When SrZn2Bi2 in P-3m1 is calculated with PET-MAD-S 1.6 (machine-learned potential), the elastic stiffness coefficient c44 is 5.27 GPa, the polycrystalline Poisson's ratio ν (Hill average) is 0.350, the polycrystalline longitudinal sound velocity is 2.770 km s⁻¹, the polycrystalline shear wave velocity is 1.330 km s⁻¹ and the Debye temperature Θ_D from the average sound velocity is 144.3 K.

When Ta2TiV2N5 in P3m1 is calculated with PET-OMAD-S (machine-learned potential), the elastic stiffness coefficient c44 is 183.3 GPa, the polycrystalline Poisson's ratio ν (Hill average) is 0.216, the polycrystalline longitudinal sound velocity is 7.537 km s⁻¹, the polycrystalline shear wave velocity is 4.537 km s⁻¹ and the Debye temperature Θ_D from the average sound velocity is 704.0 K.

When alpha-quartz silica is calculated with r²SCAN, the elastic stiffness coefficient c44 is 59.43 GPa, the polycrystalline longitudinal sound velocity is 6.087 km s⁻¹, the polycrystalline shear wave velocity is 4.109 km s⁻¹ and the Debye temperature Θ_D from the average sound velocity is 572.9 K. When it is measured, the C44 is 58.2 GPa (quartz, trigonal, single crystal, 298 K), the longitudinal speed of sound is 6.04 km/s (quartz, isotropic polycrystalline average), the transverse speed of sound is 4.09 km/s (295 K, Voigt-Reuss-Hill average of measured elastic constants) and the Debye temperature is 602 K (hexagonal, from elastic constants, from elastic data).

We ran SevenNet-0 (machine-learned potential) on NaAgTe in P63/mmc and found that its elastic stiffness coefficient c44 is 5.11 GPa, its polycrystalline Poisson's ratio ν (Hill average) is 0.371, its polycrystalline longitudinal sound velocity is 2.769 km s⁻¹, its polycrystalline shear wave velocity is 1.254 km s⁻¹ and its Debye temperature Θ_D from the average sound velocity is 139.4 K.